Simulation summary

With DFT-r2SCAN, we obtain for YIr2In (space group P63/mmc) (+4.5% uniaxial strain along [1-100]) a lattice parameter a of 4.664 Å, a unit-cell parameter c of 8.814 Å, a density of 12.21 g/cc, a mean NN distance of 2.695 Å, a min. Ir–1NN distance of 2.539 Å and a longest Ir bond length in the first coordination shell of 3.430 Å.
With DFT-HSE06, we obtain for Ba₅Bi₂OSe (space group P4/mmm, no. 123) a lattice parameter a of 5.199 Å, a unit-cell parameter c of 12.62 Å, a density of 5.839 g/cc and a mean NN distance of 3.138 Å.
With DFT-r2SCAN, we obtain for Cd₃Hg₂Zn₃S₈ (space group P3m1, no. 156) (-0.5% uniaxial strain along [0001]) a lattice parameter a of 4.024 Å, a unit-cell parameter c of 26.56 Å, a density of 5.309 g/cc, a mean NN distance of 2.434 Å, a min. Zn–1NN distance of 2.317 Å and a longest Zn bond length in the first coordination shell of 2.423 Å.
When TiS2 (P-3m1) is measured, the density is 3.28 g/cm³. Calculations on TiS₂ (space group C2/m, no. 12) with r²SCAN+D3(BJ) yield a lattice parameter a of 14.60 Å, a b-axis length of 4.763 Å, a unit-cell parameter c of 7.810 Å, a density of 2.858 g/cc, a mean NN distance of 2.314 Å and a lattice parameter β (conventional cell) of 106.5 °.
With DFT-PBEsol, we obtain for HfTi₂N₃ (space group P2₁/m, no. 11) a lattice parameter a of 5.293 Å, a b-axis length of 3.058 Å, a unit-cell parameter c of 7.457 Å, a density of 8.702 g/cc, a mean NN distance of 2.114 Å and a lattice parameter β (conventional cell) of 90.22 °.
Calculations on Sr₃Sc₂ZrO₉ (space group P3̄m1, no. 164) with DFT-r2SCAN yield a lattice parameter a of 5.832 Å, a unit-cell parameter c of 7.163 Å, a density of 4.627 g/cc and a mean NN distance of 2.226 Å.
Calculations on Sc₂TiCu (space group P4/mmm, no. 123) (-1% uniaxial strain along [001]) with DFT-r2SCAN yield a lattice parameter a of 3.124 Å, a unit-cell parameter c of 7.726 Å, a density of 4.433 g/cc, a mean NN distance of 2.876 Å, a min. Sc–1NN distance of 2.813 Å and a longest Sc bond length in the first coordination shell of 3.124 Å.
With DFT-r2SCAN, we obtain for AgAu₅Sn₄Sb₄ (space group P1̄, no. 2) (at 2 GPa) a lattice parameter a of 6.762 Å, a b-axis length of 6.766 Å, a unit-cell parameter c of 8.436 Å, a density of 10.22 g/cc, a mean NN distance of 2.737 Å and a min. Sb–1NN distance of 2.698 Å.
With DFT-r2SCAN, we obtain for Hf₂ScN (space group P6₃/mmc, no. 194) a lattice parameter a of 3.222 Å, a unit-cell parameter c of 15.66 Å, a density of 9.814 g/cc, a mean NN distance of 2.496 Å, a min. Hf–1NN distance of 2.254 Å and a longest Hf bond length in the first coordination shell of 2.254 Å.
With DFT-r2SCAN, we obtain for Y2CN2O2 (space group P63/mmc) a lattice parameter a of 3.706 Å, a unit-cell parameter c of 16.38 Å, a density of 4.258 g/cc and a mean NN distance of 1.798 Å.
With DFT-PBEsol, we obtain for MgCu₂SiS₂Se₂ (space group C2, no. 5) a lattice parameter a of 11.73 Å, a b-axis length of 5.515 Å, a unit-cell parameter c of 5.530 Å, a density of 4.194 g/cc, a mean NN distance of 2.256 Å and a lattice parameter β (conventional cell) of 117.3 °.
As measured, unstrained Ti5Al2C3 (R-3m) has a = 3.064, c = 48.23 Å (powder, X-ray diffraction). With DFT-r2SCAN, we obtain for Ti₅Al₂C₃ MAX phase (-2% biaxial strain in the (11-20) plane) a lattice parameter a of 3.025 Å, a unit-cell parameter c of 47.55 Å, a density of 4.293 g/cc, a mean NN distance of 2.221 Å, a min. Ti–1NN distance of 2.043 Å and a longest Ti bond length in the first coordination shell of 2.185 Å.
With DFT-r2SCAN, we obtain for TiCo₄Al₃ (space group P4/mmm, no. 123) (-2.4% biaxial strain in the (110) plane) a lattice parameter a of 5.630 Å, a unit-cell parameter c of 2.852 Å, a density of 6.703 g/cc, a mean NN distance of 2.415 Å, a min. Co–1NN distance of 2.415 Å and a longest Co bond length in the first coordination shell of 2.487 Å.
With DFT-r2SCAN, we obtain for CoNi₂Ga (space group P4/mmm, no. 123) (-1% biaxial strain in the (001) plane) a lattice parameter a of 3.573 Å, a unit-cell parameter c of 3.523 Å, a density of 9.085 g/cc, a mean NN distance of 2.509 Å, a min. Co–1NN distance of 2.509 Å and a longest Co bond length in the first coordination shell of 2.526 Å.
As measured, unstrained MgSiN2 (Pna21) has a density of 3.12 g/cm³ (X-ray density, X-ray powder diffraction). With DFT-PBEsol, we obtain for chalcopyrite MgSiN₂ (+1.2% biaxial strain in the (001) plane) a lattice parameter a of 4.664 Å, a unit-cell parameter c of 7.837 Å, a density of 3.133 g/cc, a mean NN distance of 1.844 Å, a min. Si–1NN distance of 1.756 Å and a longest Si bond length in the first coordination shell of 1.756 Å.
With DFT-r2SCAN, we obtain for V₃ZnN₂ (space group P6₃/mmc, no. 194) a lattice parameter a of 2.859 Å, a unit-cell parameter c of 17.93 Å, a density of 6.442 g/cc and a mean NN distance of 2.114 Å.
With DFT-HSE06, we obtain for Mg3Hg2Se5 (space group I-4m2) (+0.75% biaxial strain in the (001) plane) a lattice parameter a of 4.318 Å, a unit-cell parameter c of 29.68 Å, a density of 5.216 g/cc, a mean NN distance of 2.610 Å, a min. Se–1NN distance of 2.580 Å and a longest Se bond length in the first coordination shell of 2.673 Å.
Calculations on YSc₄InN₆ (space group P3m1, no. 156) with DFT-HSE06 yield a lattice parameter a of 3.249 Å, a unit-cell parameter c of 15.79 Å, a density of 5.381 g/cc and a mean NN distance of 2.277 Å.
With DFT-r2SCAN, we obtain for Zr₈W (space group I4/mmm, no. 139) (-1% biaxial strain in the (001) plane) a lattice parameter a of 10.73 Å, a unit-cell parameter c of 3.450 Å, a density of 7.643 g/cc, a mean NN distance of 2.965 Å, a min. Zr–1NN distance of 2.888 Å and a longest Zr bond length in the first coordination shell of 3.729 Å.
In the lab, C17H15NO4 (P1) shows a = 6.472, b = 7.728, c = 7.996 Å (single crystal, 293.15 K, single-crystal X-ray diffraction, on the paper's own axes). Calculations on C₁₇H₁₅NO₄ (space group P1, no. 1) (-2% biaxial strain in the (001) plane) with rVV10 yield a lattice parameter a of 6.004 Å, a b-axis length of 7.423 Å, a unit-cell parameter c of 8.074 Å, a density of 1.456 g/cc, a mean NN distance of 1.131 Å and a min. C–1NN distance of 1.087 Å.
With r²SCAN+D3(BJ), we obtain for W₂ReS₄Se₂ (space group Cm, no. 8) a lattice parameter a of 12.70 Å, a b-axis length of 3.231 Å, a unit-cell parameter c of 9.712 Å, a density of 8.271 g/cc, a mean NN distance of 2.421 Å and a lattice parameter β (conventional cell) of 122.2 °.
Calculations on Cr₂FeGaN (space group P4/mmm, no. 123) with DFT-r2SCAN yield a lattice parameter a of 3.976 Å, a unit-cell parameter c of 3.748 Å, a density of 6.825 g/cc and a mean NN distance of 2.091 Å.
Calculations on Hf3ZrPd4Ge4 (space group Pm) (+1% biaxial strain in the (001) plane) with DFT-r2SCAN yield a lattice parameter a of 6.731 Å, a b-axis length of 3.979 Å, a unit-cell parameter c of 7.647 Å, a density of 10.89 g/cc, a mean NN distance of 2.612 Å and a min. Hf–1NN distance of 2.772 Å.
With DFT-r2SCAN, we obtain for HgZn₃SSe₃ (space group Cm, no. 8) (+1.2% biaxial strain in the (001) plane) a lattice parameter a of 13.59 Å, a b-axis length of 4.073 Å, a unit-cell parameter c of 6.969 Å, a density of 5.836 g/cc, a mean NN distance of 2.435 Å and a min. Zn–1NN distance of 2.348 Å.